Calculated properties

Q: What does r2SCAN+rVV10 give for rhombohedral GST-124 [No. 160]?
A: The density is 6.30 g/cm³, the energy above competing phases is 15 meV/atom and the cohesive energy is 2.91 eV/atom.
In experiments on GeSb2Te4 (stable, layered, R-3m), the density is 6.467 g/cm³ (calculated from lattice parameters).

Task: estimate the PBE0 result for Ba6SrTh(BO3)6 [R-3].
Answer: volume 15.4 Å³/atom

Task: estimate the Boltzmann equation in the hybrid HSE06+D3 result for SnONH [P21/m] (temperature: 300).
Answer: mean lattice thermal conductivity at 300 K by the Boltzmann equation in HSE06 38.27 W/(m K), lattice thermal conductivity in its worst direction at 300 K by the Boltzmann equation in HSE06 13.87 W/(m K), ratio of the best direction's lattice thermal conductivity to the worst's at 300 K by the Boltzmann equation in HSE06 3.80, mean width of the phonons, as a share of their frequency, at 300 K by the Boltzmann equation in HSE06 1.05 % and share of the lattice thermal conductivity that is tunnelling between modes at 300 K by the Boltzmann equation in HSE06 0.45 %

Q: What does r2SCAN with independent particles and HSE06's gap, at long wavelengths give for monoclinic lithium metaborate [No. 12] (gap: HSE06, wavelength: 589, thickness: 500)?
A: The long-wave refractive index by independent particles is 1.60 and the long-wave birefringence by independent particles is 0.243.

Task: estimate the PBEsol, from the Fermi surface result for Fe2P-type dipalladium silicide.
Answer: mean plasma frequency 4.29 eV
Experiment gives Pd2Si (P-62m) a plasma energy of 2.8 eV (Drude fit to optical constants).

Q: What does r2SCAN, intrinsic part, bands filled at 300 K give for BaPtBi [P-6m2]?
A: The spin Hall conductivity in r2SCAN with the spin along its own flow is 517 ħ/e S/cm and the spin Hall conductivity in r2SCAN is 269 ħ/e S/cm.

Task: estimate the MPB, on r2SCAN+rVV10 with the gap of HSE06 result for orthorhombic VTcN4H4 [No. 51].
Answer: least pitch of two waveguides at 1550 nm 1012 nm

Task: estimate the Boltzmann equation in the hybrid HSE06 result for rhombohedral Dy3O4F [No. 166] (temperature: 300).
Answer: mean lattice thermal conductivity at 300 K by the Boltzmann equation in HSE06 2.85 W/(m K), lattice thermal conductivity in its worst direction at 300 K by the Boltzmann equation in HSE06 2.16 W/(m K), ratio of the best direction's lattice thermal conductivity to the worst's at 300 K by the Boltzmann equation in HSE06 1.48, mean width of the phonons, as a share of their frequency, at 300 K by the Boltzmann equation in HSE06 4.04 % and share of the lattice thermal conductivity that is tunnelling between modes at 300 K by the Boltzmann equation in HSE06 17.44 %

Q: What does r2SCAN+U give for monoclinic RbKNi4Co2O12 [No. 12]?
A: The volume is 13.2 Å³/atom.

Task: estimate the r2SCAN result for rhombohedral Sc3AlB4N2 [No. 166].
Answer: bulk modulus 209 GPa

Task: estimate the r2SCAN+U result for tetragonal AlCrMoO6 [No. 102].
Answer: shear modulus 121 GPa and Young's modulus 309 GPa

Q: What does r2SCAN give for monoclinic FeTi6SbO16 [No. 12]?
A: The volume is 10.6 Å³/atom.